Computed values

formula & symmetry & system & theory & remark & result & observed \\
\hline
cubic potassium tantalate(1 0 0) surface & - & - & r²SCAN & may be polar & surface energy 1.6 J/m2 & - \\
trigonal Cu$_2$SrGeSe$_4$ & P3$_1$21, no. 152 & - & r²SCAN & - & calculated band gap 0.9 eV & - \\
hexagonal Sn$_3$Pt$_2$RhSr$_3$(11-21) surface & P-62m, no. 189 & slab: large & RPBE & - & adsorption energy of H by RPBE -0.24 eV; adsorption energy of CH3 by RPBE 0.83 eV; adsorption energy of H less that of CH3 by RPBE -1.07 eV & - \\
tetragonal W$_2$Ta$_{14}$Sb & I4/mmm, no. 139 & - & r2SCAN+rVV10 & - & mean surface energy of the equilibrium shape 1.74 J/m²; share of the equilibrium shape on its main form of face 57 %; flatness of the equilibrium shape 2.56; elongation of the equilibrium shape 1; sphericity of the equilibrium shape 0.77; formation energy of a 5 nm particle 0.287 eV per atom & - \\
CsLaTi2O6 & Pm-3m & (110) surface & r2SCAN+rVV10 & - & ionization potential 5.1 eV & - \\
orthorhombic NbSnO$_3$F & Pna2$_1$, no. 33 & - & r²SCAN & - & density 5.37 g/cm³; energy above competing phases 8 meV/atom; cohesive energy 5.69 eV/atom & - \\
tetragonal Al$_3$Li$_3$Sb$_4$(1 0 1) surface & P-42m, no. 111 & - & r2SCAN+rVV10 & may be polar & surface energy 0.6 J/m2 & - \\
triclinic Cu$_3$O$_4$ & P-1, no. 2 & - & r2SCAN+U+rVV10 & - & density 6.09 g/cm³; energy above competing phases 102 meV/atom & - \\
monoclinic Sn$_8$Zn$_8$Cu$_{16}$PTe$_7$Se$_{23}$Br & Cm, no. 8 & - & HSEsol & - & formation energy -0.5 eV/atom & - \\
orthorhombic NbCs$_3$S$_4$ & Pnma, no. 62 & - & HSE & - & calculated least direct gap 3.59 eV; calculated band gap with spin-orbit coupling 3.59 eV; density 3.45 g/cm³; energy above competing phases -153 meV/atom & - \\
cubic V$_4$AlMgO$_8$ & F-43m, no. 216 & double counting: following, kelvin: 600 & r2SCAN+DMFT at 600 K & - & magnetic ions' share of the states at the poorer edge of the gap by DMFT, taken as 0 if there is no gap or a wide band sets it 0.00 % & - \\
monoclinic Tl$_3$CsF$_4$ & Pm, no. 6 & - & DD-RSH-CAM with spin-orbit coupling & - & calculated band gap 4.2 eV & - \\
alpha-Al$_4$SiC$_4$ & - & - & DD-RSH-CAM & - & calculated excess of the least direct gap over the band gap by DD-RSH-CAM 0.74 eV & - \\
orthorhombic potassium superoxide (KO$_2$) & Immm, no. 71 & - & r²SCAN & - & shear modulus 13 GPa; Young's modulus 34 GPa & - \\
triclinic NiGeO$_6$H$_6$ & P-1, no. 2 & - & r2SCAN+U & the magnetic order is undecided & largest atomic moment 1.73 μB; magnetisation 0.00 T; lead of parallel spins over the best other order 0.0 meV per magnetic atom & - \\
rhombohedral ThY$_2$KSb$_2$Te$_2$ & R-3m, no. 166 & - & r2SCAN+rVV10 & - & bulk modulus 46 GPa & - \\
clinopyroxene zinc metasilicate & - & - & r2SCAN+rVV10 & no self-trapped carrier was found & electron self-trapping energy 0.00 eV & - \\
tetragonal zinc telluride (ZnTe) & P4$_2$/mnm, no. 136 & (0 0 1) surface, slab: large & the study of adsorption in HSE06+D4 (starting from r2SCAN+rVV10's structures) & - & adsorption energy of CO by HSE06+D4 -0.40 eV & - \\
monoclinic RuHfGa$_{14}$Bi$_8$O$_{36}$ & P2, no. 3 & - & r2SCANh & - & formation energy -1.9 eV/atom & - \\
tetragonal lithium manganese(III) oxide (LiMnO$_2$) & I4$_1$/a, no. 88 & - & r2SCAN+U & - & largest atomic moment 3.31 μB; magnetisation 0.00 T; lead of parallel spins over the best other order -24 meV per magnetic atom & LiMnO2 (Pmmn): ordered moment 3.69 μB (for Mn, 11 K, neutron powder diffraction) \\
orthorhombic KLiBa$_2$O$_2$F$_4$ & Cmc2$_1$, no. 36 & - & r2SCAN+rVV10 & - & formation energy -3.0 eV/atom & - \\
SrCa3N2F2 & P2/c & - & DD-RSH-CAM & - & calculated band gap by DD-RSH-CAM 3.71 eV & - \\
magnesium aluminate spinel & - & - & GW (G₀W₀@r2SCAN) & - & calculated band gap 8.8 eV & - \\
Zr4N5H & I4 & - & r²SCAN & - & magnetic moment 0.0 μB/atom & - \\
orthorhombic Zn$_8$B$_{12}$O$_{25}$ & Amm2, no. 38 & - & r2SCAN+rVV10 & - & volume 9 Å³/atom & - \\
triclinic SnIn$_4$Mg$_2$Na$_8$GeTeSe$_4$S$_{11}$ & P1, no. 1 & - & r2SCANh & - & calculated least direct gap 0.87 eV; calculated band gap with spin-orbit coupling 0.82 eV; density 4.04 g/cm³; energy above competing phases 64 meV/atom & - \\
pyrochlore La2Ti2O7 & Fd-3m & - & r2SCAN+U & - & volume 13 Å³/atom & La2Ti2O7 (P21): volume 12.65 Å³/atom (diffraction) \\
tetragonal Y$_4$Te$_4$S & I4/m, no. 87 & - & r²SCAN & - & density 5.50 g/cm³; cohesive energy 4.93 eV/atom; states at Fermi level 0.515 per eV per atom & - \\
tetragonal Hg$_2$Pt$_3$Se & I4/mmm, no. 139 & - & r²SCAN & - & formation energy 0.0 eV/atom & - \\
monoclinic NbS$_2$Cl$_2$ & C2/m, no. 12 & - & HSE & - & calculated band gap 2.4 eV & band gap 1.89 eV (single crystal, 298 K, indirect, optical absorption) \\
triclinic C$_{12}$As$_4$N$_{12}$F$_{31}$I(0 1 -1) surface & P1, no. 1 & - & r2SCAN+rVV10 & - & surface energy 0.1 J/m2 & - \\
triclinic Cs$_3$SeS$_4$ & P1, no. 1 & - & r2SCAN+rVV10 & - & bulk modulus 15 GPa & - \\